* aragonite (CaCO3): r²SCAN volume 11.2 A^3/atom [experiment: volume = 12.52 Å³/atom (diffraction)]
* Rb2TlInO4 [P2/m]: r2SCAN shifted to the HSE06 gap refractive index extrapolated to infinite wavelength 2.02, electronic part of the relative permittivity (ε_el) 4.06, n(589 nm) 2.09, Δn (long-wavelength limit) 0.114, 589 nm birefringence 0.127, lowest photon energy with direct absorption coefficient α_dir ≥ 1 μm⁻¹ 3.03 eV
* TlTh2H4 [I4/mcm, No. 140]: r²SCAN hyperbolic window width 0.00 eV, ⟨ε_2^inter⟩ (800–2500 nm) 21
* C10H10N4O6 [Fdd2, No. 43]: r2SCAN+rVV10 computed bandgap energy 2.07 eV